Task: estimate the r2SCAN meta-GGA result for NaCu5As2S8 (space group Pm).
Answer: volume 19 Å³/atom

Q: What does r2SCAN meta-GGA give for Rh2NbSn (space group I4/mmm)?
A: The energy of formation is -0.5 eV/atom.

Task: estimate the r2SCAN meta-GGA result for Bi12ZnO20 sillenite (remark: the magnetic order is undecided).
Answer: net moment 0.0 μB/atom

Task: estimate the r2SCAN meta-GGA result for NaCu3Pt4O12 (space group Im-3) (remark: the magnetic order is undecided).
Answer: largest atomic moment 0.42 μB, magnetisation 0.00 T, size of the spin polarisation at Fermi level 0.00 % and lead of parallel spins over the best other order -1.5 meV per magnetic atom

Q: What does r2SCAN meta-GGA give for the (0001) face of Hf5Ge3Si (space group P6_3/mcm)?
A: The work function is 3.6 eV.

Q: What does derived from the study of a defect (r²SCAN, against HSE06's band edges), and from the study of self-trapping (r²SCAN, with the carrier's self-interaction removed) give for a H_i center in orthorhombic barium orthosilicate (space group Pnma)?
A: The cost of replacing a hole by a proton is -1.25 eV.

Task: estimate the r2SCAN meta-GGA result for the (201) surface of LuSc2WRu4 (space group P4/mmm).
Answer: surface energy 2.3 J/m2

Task: estimate the r2SCAN meta-GGA result for the (110) face of silicon ditelluride (space group I-43m).
Answer: ionization energy 5.5 eV

Task: estimate the r²SCAN+rVV10 result for Ba4Bi2Te (space group I-42d).
Answer: energy of formation -1.5 eV/atom

Task: estimate the r2SCAN meta-GGA result for Ga3VO7 (space group R3m).
Answer: bulk modulus 153 GPa

Task: estimate the r²SCAN+rVV10 result for Na2Sr3NdCuZn4Si5 (space group P63mc).
Answer: energy of formation -0.4 eV/atom

Task: estimate the r2SCAN meta-GGA result for Zr3N4 (space group I4132).
Answer: net moment 0.0 μB/atom

Q: What does r2SCAN meta-GGA give for the (10-11) surface of Y3Pd2 (space group R-3)?
A: The surface energy is 1.0 J/m2.

Task: estimate the r2SCAN meta-GGA result for Ti6ON5 (space group C2/m).
Answer: theoretical band gap 0.0 eV

Task: estimate the r²SCAN+rVV10 result for HfTi3O8 (space group Cm).
Answer: net moment 0.0 μB/atom

Task: estimate the HSE06 hybrid DFT result for yttrium disilicate (space group C2/c).
Answer: theoretical least direct gap 6.22 eV

Task: estimate the r2SCAN meta-GGA result for the (01-12) face of NiPtO2 (space group R-3m) (slab: large).
Answer: adsorption energy of H2O by r2SCAN -0.64 eV, adsorption energy of NH3 by r2SCAN -0.94 eV and adsorption energy of H2O less that of NH3 by r2SCAN 0.30 eV

Q: What does r²SCAN+rVV10 give for NaTl4In5Se10 (space group I4/m)?
A: The volume is 27 Å³/atom.

Task: estimate the r2SCAN meta-GGA result for Sc4GaTe3 (space group P2/c).
Answer: net moment 0.0 μB/atom

Q: What does r2SCAN meta-GGA give for the (102) face of Ba2LaBO5 (space group I4/mcm) (remark: perhaps lowered by a distortion)?
A: The surface energy is 0.5 J/m2.

Task: estimate the r2SCAN meta-GGA result for BaCu10MnSb4S13 (space group Fmm2).
Answer: theoretical band gap 0.6 eV

Q: What does r2SCAN meta-GGA give for RbNbTeO6 (space group Imma)?
A: The density is 4.89 g/cm³, the energy above competing phases is -93 meV/atom and the cohesive energy is 5.00 eV/atom.

Q: What does r2SCAN meta-GGA give for the (010) face of HfGe (space group Cmcm) (remark: on (010), nearest to Ge and Hf)?
A: The barrier to splitting gaseous NH3 in r2SCAN is 0.38 eV, the barrier to splitting adsorbed NH3 in r2SCAN is 1.41 eV, the transition-state energy for splitting NH3 in r2SCAN is 0.38 eV and the energy of NH3's fragments side by side in r2SCAN is -0.04 eV.

Q: What does r2SCAN meta-GGA give for Ba3Pd2 (space group P6_3/mmc)?
A: The density is 5.77 g/cm³, the energy above competing phases is 26 meV/atom, the cohesive energy is 3.34 eV/atom and the states at Fermi level is 0.35 per eV per atom.

Task: estimate the r²SCAN+D4 result for copper monotelluride (space group P3m1).
Answer: density 6.78 g/cm³, energy above competing phases 57 meV/atom and states at Fermi level 0.68 per eV per atom
Measurements on CuTe (orthorhombic, Pmmn) find a density of 7.09 g/cm³ (298 K).

Task: estimate the HSE06 hybrid DFT result for Cs4AsCl3 (space group P2_1).
Answer: theoretical band gap 1.3 eV

Q: What does r²SCANh give for Sr3MgBe5As6 (space group P31m)?
A: The theoretical band gap is 1.5 eV.

Q: What does r2SCAN meta-GGA give for Ta5W17GaTe (space group I4mm)?
A: The energy of formation is 0.0 eV/atom.

Task: estimate the r²SCAN+rVV10 result for TlLaSe2 (space group R-3m).
Answer: bulk modulus 41 GPa

Q: What does HSE06+D3 give for tetragonal silver iodide?
A: The volume is 29 Å³/atom.
In the lab, AgI (P6mm) shows a volume of 34.45 Å³/atom (diffraction).

Task: estimate the HSE06 hybrid DFT result for Rb4Ag2H3I4F5 (space group P1).
Answer: theoretical band gap 3.8 eV

Task: estimate the r2SCAN meta-GGA result for the (0001) surface of Hf2In2C (space group R-3m).
Answer: work function 4.2 eV